Computed values

Crystal	Symmetry	System	Functional	Remark	Result	experimental value
InGaS3	R3c	-	r2SCAN meta-GGA	-	volume 20 Å³ per atom	-
Ti2HfCN2	I4/mmm	-	revPBE	-	density of states within about 0.2 eV of the Fermi level 0.378 states/eV per atom	-
HfNi2Si2	I4/mmm	Ga substituting for Si, under -1.6% of biaxial strain in the (001) plane, 25% Ga	DFT (PBE)	-	lattice constant a 3.692 Å; lattice constant c 10.04 Å; mean distance from the doped site to its 5 nearest neighbours 2.342 Å; change in volume per atom 1.855 %	-
ordered Ga0.5In0.5Sb	P3m1	-	DFT (PBE)	doubtful	density of states within about 0.2 eV of the Fermi level 0.019 states/eV per atom	-
PdS2 (100) surface	Pbca	film thickness 8.3 Å	DFT-LDA	-	surface energy 0.9 J/m²	-
hcp Fe (11-20) surface	-	film thickness 6.1 Å	DFT (PBEsol)	doubtful	surface energy 4.1 J/m²	Fe (phase not stated): mean surface energy = 1.95 J/m² (solid-vapor surface)
MnFeNi (100) surface	I4mm	film thickness 3.6 Å	WC	-	work function 3.9 eV	-
BN	P-6m2	-	rev-vdW-DF2	-	calculated band gap 4.3 eV	optical gap = 6.04 eV (deep-UV cryogenic micro-photoluminescence of the exciton)